Compound  Space group  Case  Functional  Computed min. direct gap [eV]  measured
rock-salt NaF  Fm-3m  +2% biaxial strain in the (111) plane, other dimensions held  GW (G0W0 from PBE)  10.16  unstrained NaF (Fm-3m): band gap 11.5 eV
Cd4Te3S  Cm, no. 8  -  AM05  0.371  -
lithium bismuthate  R3c, no. 161  -  PBE0@PBE  2.641  LiBiO3 (Pccn): optical gap 1.8 eV (diffuse reflectance)
TaBiSr2O6  I4/m, no. 87  -  HSE06@PBE  3.779  -
PbHfO3  Amm2  +1.2% biaxial strain in the (100) plane  DFT (PBEsol)  2.885  unstrained PbHfO3 (perovskite, Pbam): band gap 3.4 eV (optical measurement)
TiZrBa2O6  Fm-3m, no. 225  -  vdW-DF  2.234  -
BNO4  P3121, no. 152  -  DFT (PBE)  5.074  -
ScTaO4  P-1  +1.5% uniaxial strain along [100], other dimensions held  DFT (PBEsol)  3.456  -